Calculated properties

SrHfO3 (strontium hafnate) (space group R-3), +2% biaxial strain in the (0001) plane, other dimensions held / r2SCAN meta-GGA / theoretical band gap: 4.99 eV [experiment: unstrained SrHfO3 (cubic perovskite, Pm-3m): band gap 6.1 eV]
ZrCs2Br5I (space group I4mm), -0.8% biaxial strain in the (100) plane / DD-RSH-CAM / theoretical band gap: 4.65 eV
SnPAsO6 (space group P312), on the lattice of SnVAsO6 / DFT (PBEsol) / theoretical band gap: 0.00 eV
Al3B2As5 (space group R3m), +1.2% biaxial strain in the (10-10) plane / r2SCANh / theoretical band gap: 1.22 eV
CaI2 (calcium iodide) (space group R-3m) / HSE06+D3(BJ) / theoretical band gap: 4.54 eV [experiment: CaI2 (P-3m1): band gap 6.0 eV]
PtRh3Mo4 (space group Fmm2) / HSE06 hybrid DFT / theoretical band gap: 0.00 eV
InAlO3 (space group R3m), at 6 GPa / MN12-SX / theoretical band gap: 3.54 eV
AlGa2Ir3 (space group P4/mmm), -0.75% biaxial strain in the (001) plane / SCAN / theoretical band gap: 0.00 eV
SnCa2Te3 (space group Immm), +1% uniaxial strain along [010] / HSE06 hybrid DFT / theoretical band gap: 1.54 eV
Ag2BeGeTe3Se (space group P1) / HSE06 hybrid DFT / theoretical band gap: 1.23 eV
InGa3P2As2 (space group Cm) / DSH / theoretical band gap: 1.82 eV
fluorite-type In2Au / vdW-DF-cx / theoretical band gap: 0.00 eV [experiment: band gap 0 eV (a metal, no gap)]
B5P2AsBi2 (space group C2) / HSE06 hybrid DFT / theoretical band gap: 1.49 eV
InAl2N3 (space group Imm2), -0.5% biaxial strain in the (010) plane / vdW-DF-cx / theoretical band gap: 1.73 eV
W2HfC2 (space group C2/m) / HISS / theoretical band gap: 0.00 eV
Y2TeS (space group R3m) / HISS / theoretical band gap: 0.00 eV
Ti2IrGe5 (space group C222) / DFT (PBEsol) / theoretical band gap: 0.00 eV
Nb4W3Mo2 (space group P-3m1) / HSE06 hybrid DFT / theoretical band gap: 0.00 eV
Cd2Ge2As3P (space group C2) / HISS / theoretical band gap: 1.23 eV
SnRaLi2Se4 (space group I-42m) / RS-DDH / theoretical band gap: 3.06 eV
Ti4N (space group Pm-3m), on the lattice of Zr4N / DFT (PBEsol) / theoretical band gap: 0.00 eV
InLuS2 (space group P63/mmc) / DFT (PBEsol) / theoretical band gap: 0.45 eV
PdCaBa (space group P21/m), on the lattice of BaCaNi / DFT (PBEsol) / theoretical band gap: 0.00 eV
ZnSe (zinc selenide) (space group Cmc21) / HSE06 hybrid DFT / theoretical band gap: 2.46 eV [experiment: ZnSe (F-43m): band gap 2.6 eV (0 K)]
CdSnGeZnS4 (space group Pm) / HSE06 hybrid DFT / theoretical band gap: 1.33 eV
Al2PAs (space group Pmc21) / r2SCAN meta-GGA / theoretical band gap: 2.04 eV
CuAu-ordered AlGaN2, at 12 GPa / HSE06@PBE / theoretical band gap: 4.62 eV
ZnGa2SnN4 (space group I-42m) / evGW0@PBEsol / theoretical band gap: 1.81 eV
Ti2ZnGe3 (space group Amm2), -1% biaxial strain in the (100) plane / HSE12s / theoretical band gap: 0.00 eV
cinnabar-type HgSe (space group P3221), +1.5% biaxial strain in the (11-20) plane / DD-r2SCANH / theoretical band gap: 1.67 eV [experiment: unstrained HgSe (F-43m): band gap 0.0 eV (zero-gap material)]
ZnRb4Sb2 (space group R-3m) / DFT (PBEsol) / theoretical band gap: 0.80 eV
HfS3 (hafnium trisulfide) (space group P21/m), +3% uniaxial strain along [100], other dimensions held / HSE06+D3 / theoretical band gap: 1.90 eV [experiment: unstrained HfS3 (ZrSe3 type, P21/m): optical gap 1.95 eV (diffuse reflectance spectroscopy)]